First-principles data

alpha-iron sesquioxide in No. 167, (0001) facet / r²SCAN+U / specific surface energy 1.40 J m-2; vs experiment: Fe2O3 (R-3c): mean surface energy 1.357 J/m²
Nb4Sr5O15 in No. 165, (10-16) facet / r2SCAN / specific surface energy 1.04 J m-2
InZn2AgS4 in No. 31, temperature: 900, bands: hse06, carriers: holes, doping: 19 / AMSET without the carriers' screening of phonons (r²SCAN's bands fitted to HSE06's, with spin-orbit coupling) / S (AMSET, p = 10¹⁹ cm⁻³, T = 900 K) 518 μV K⁻¹ / peak thermoelectric power factor (PF) for holes calculated with AMSET at 900 K 7.7 μW/(cm K²) / p-type PF_max (AMSET, best axis, 900 K) 9.4 μW/(cm K²) / best-to-worst-axis S²σ ratio at 900 K from AMSET, at the hole concentration that maximises the best-axis S²σ 1.6 / ZT_max (p-type, T = 900 K, κph assumed) 0.52
AlCdCuS3 in No. 8 / r²SCAN's bands fitted to HSE06's (with spin-orbit coupling) / band-gap energy of the bands employed, from HSE06 with spin-orbit coupling (SOC) 1.93 eV
SbTeSe4 in P2/m / r²SCAN+rVV10, from the Fermi surface / ⟨ħω_p⟩ 2.62 eV
Na2Ca2Si5O13 in P-1 / Boltzmann equation in r²SCAN / relative coherence contribution to the lattice thermal conductivity at 300 K (BTE, r2SCAN) 41.00 % / ratio of largest to smallest principal lattice thermal conductivity at 300 K from the phonon Boltzmann equation at the r²SCAN level 1.54 / lattice thermal conductivity along the least conductive direction at 300 K (BTE, r2SCAN) 1.33 W m⁻¹ K⁻¹ / average phonon linewidth-to-frequency ratio at 300 K from the Boltzmann transport equation with r2SCAN 3.60 % / r2SCAN direction-averaged lattice thermal conductivity κL at 300 K 1.77 W m⁻¹ K⁻¹
alpha-potassium gadolinium double tungstate / r²SCAN+U (remark: the magnetic order is undecided) / maximum local magnetic moment 6.87 μ_B / Js 0.00 T / FM stabilisation energy against the most favourable competing order 0.0 meV per magnetic atom
PbSnSe2 in R-3m / r2SCAN / bulk modulus B0 52 GPa
AlNaP2S6 in No. 163, start: r²SCAN / G0W0 from r²SCAN / minimum direct band gap Eg (G0W0 on r2SCAN) 4.55 eV / offset of the smallest direct gap above the band gap in G0W0 starting from r2SCAN 0.34 eV
Ga5Mn2 in No. 127 / r2SCAN (remark: the magnetic order is undecided) / net magnetization 0.73 Bohr magnetons per atom; vs experiment: saturation moment per atom 0.3871 μB (magnetisation measurement)
sanbornite (barium disilicate) / r2SCAN / r2SCAN phonon thermal conductivity in the a direction at 300 K from Boltzmann transport theory 1.54 W m⁻¹ K⁻¹ / r2SCAN lattice thermal conductivity κL in the b direction at 300 K from the phonon Boltzmann equation 2.81 W m⁻¹ K⁻¹ / lattice thermal conductivity along [001] at 300 K obtained by solving the BTE with r2SCAN force constants 2.95 W m⁻¹ K⁻¹ / Λ50 at 300 K (phonon BTE, r2SCAN) 3.9 nm / isotopically pure average lattice thermal conductivity at 300 K (r2SCAN, BTE) 2.44 W m⁻¹ K⁻¹ / four-phonon (4ph) share of scattering among the phonons responsible for heat transport at 300 K from the Peierls–Boltzmann equation in r2SCAN 13.5 %
SnFeLaSrO6 in No. 7 / r²SCAN+U / theoretical density 6.45 g/cm³ / signed distance to the hull of all other phases (positive above) 24 meV/atom
Li2CdTiO4 in Pmn21, temperature: 300, grain: 20 / r2SCAN / r2SCAN Boltzmann-transport lattice thermal conductivity κl along the best-conducting direction at 300 K 8.38 W m⁻¹ K⁻¹ / isotopically pure average lattice thermal conductivity at 300 K (r2SCAN, BTE) 6.02 W m⁻¹ K⁻¹ / four-phonon (4ph) share of scattering among the phonons responsible for heat transport at 300 K from the Peierls–Boltzmann equation in r2SCAN 8.1 % / Λ50 at 300 K (phonon BTE, r2SCAN) 49.7 nm / r2SCAN phonon thermal conductivity in the a direction at 300 K from Boltzmann transport theory 8.38 W m⁻¹ K⁻¹ / r2SCAN lattice thermal conductivity κL in the b direction at 300 K from the phonon Boltzmann equation 3.60 W m⁻¹ K⁻¹
A15 IrMo3, (310) facet / PBEsol / specific surface energy 3.21 J m-2
dimagnesium silicate in No. 227 / r²SCAN+U, of the electrons alone, at long wavelengths / refractive index anisotropy (Δn) 0.000 / real part of the refractive index 1.703; vs experiment: Mg2SiO4 (forsterite, Pnma): size of the birefringence 0.035 (at 589 nm), refractive index 1.63 (at 589 nm, single value)
CaPtCd in Pnma / r2SCAN / formation energy per atom -0.80 eV atom⁻¹
Cr5Si3 in I4/mcm / r2SCAN / current spin polarisation (positive for majority spin) 0.00 % / ħω_p (minimum over directions) 1.03 eV / highest Drude plasma frequency along any direction 1.90 eV / ρ0λ 35.7 10⁻¹⁶ Ω m² / resistivity times electron mean free path along the axis where the product is smallest 20.8 10⁻¹⁶ Ω m² / ρ × λ (worst-case axis) 55.5 10⁻¹⁶ Ω m²
TiZr3N4 in No. 166 / isotropic Eliashberg theory in r²SCAN / superconducting critical temperature Tc from the isotropic Eliashberg equations 13.1 K
GaZr3N in No. 63 / phonons alone in r²SCAN, at 300 K / electron λ_mfp (300 K, r2SCAN) 4.7 nm
Sn2RbSb2 in No. 166 / r²SCAN+rVV10 / theoretical density 5.46 g/cm³ / signed distance to the hull of all other phases (positive above) 34 meV/atom / cohesive energy (E_coh) 2.93 eV atom⁻¹ / Fermi-level density of states 0.44 per eV per atom
VBa2O4 in No. 14 / r²SCAN+U (remark: the magnetic order is undecided) / maximum local magnetic moment 0.69 μ_B / Js 0.10 T / FM stabilisation energy against the most favourable competing order 0.0 meV per magnetic atom
PaPb3 in Pm-3m / r2SCAN / mean atomic volume 28.1 A^3/atom
Mo4SrBa3O16 in No. 81, temperature: 900, bands: hse06, carriers: electrons, doping: 19 / r²SCAN's bands fitted to HSE06's (with spin-orbit coupling) / band-gap energy of the bands employed, from HSE06 with spin-orbit coupling (SOC) 5.43 eV
InScN2 in No. 26, (110) facet / r2SCAN / specific surface energy 1.53 J m-2